Computed values

Li3Sb (Fm-3m), +3.6% shear strain between [110] and [001] by PBEsol => calculated direct band gap 2.219 eV [measured: Li3Sb (Fm-3m): smallest direct gap = 3.1 eV (film, optical)]
AlN (R3m), -0.8% uniaxial strain along [0001] by HSE06 => calculated direct band gap 5.608 eV [measured: AlN (F-43m): smallest direct gap = 5.93 eV (film, spectroscopic ellipsometry)]
CsInBr2 (R-3m, rhombohedral) by DD-RSH-CAM => calculated direct band gap 4.732 eV
ZnGeSe2 (P3m1, trigonal) by HSE06 => calculated direct band gap 1.898 eV